Calculated properties

crystal; symmetry; case; theory; remark; result; measured
Ga4TeSeS2; Cm; -; HSE06+D3(BJ); -; calculated band gap 1.67 eV; -
monoclinic Ru4As6BiP; Cm; -; HSEsol; doubtful; hole mass (harmonic mean over directions) 0.259 m_e; -
Nb6RuAu; Pm-3; -; HSE06 hybrid DFT; -; energy of formation -0.23 eV/atom; -
monoclinic MoCo2VTa2; C2/m; -; PET-OMat-S (machine-learned potential); -; volume 14.4 Å³/atom; -
dolomite MgCaC2O6; -; -; HISS; -; volume 10.6 Å³/atom; volume = 10.71 Å³/atom (diffraction)
tetragonal Ga2Te2Se; I41md; -; LC-ωPBE; doubtful: the cell is unstable against strain in DFT; "shear modulus (Hill average) 12.45 GPa; Young's modulus (Hill average) 32.38 GPa; elastic constant C11 75.51 GPa; elastic constant C12 14.07 GPa; elastic constant C13 8.06 GPa; elastic constant C33 42.70 GPa"; -
hexagonal vanadium(IV) telluride (VTe2); P63mc; -; rVV10+SOC; -; net moment 0.39 μB/atom; -
orthorhombic CdBeSSe; Pmm2; -; r2SCAN meta-GGA; -; "density 4.616 g/cm³; mean distance to the nearest neighbour 2.292 Å; lattice constant a 3.776 Å; lattice constant b 3.856 Å; lattice constant c 5.744 Å; mean distance from the Be site to its 4 nearest neighbours 2.228 Å"; -
rhombohedral RuNa2Cl6; R-3; at the lattice parameters of Na2RuBr6; DFT-LDA; -; "density of states within about 0.2 eV of the Fermi level 0.747 states/eV per atom; spin polarisation near the Fermi level -99.94 %; largest spin moment on one atom 1.403 μB"; -
cubic GaNaCs2Br6; Fm-3m; at the lattice parameters of Cs2NaInBr6; r2SCAN+D3(BJ)-ATM; without LO-TO splitting; top optical phonon 173 cm-1; -
tetragonal InHg2AgS4; I-42m; +2% strain applied along the [001] axis; PET-MAD-S 1.6 (machine-learned potential); -; lowest optical phonon at the zone centre (negative if imaginary) 16.89 cm⁻¹; -
orthorhombic AgTiB; Cmcm; -; DFT (PBEsol); -; lowest optical phonon at the zone centre (negative if imaginary) 150.2 cm⁻¹; -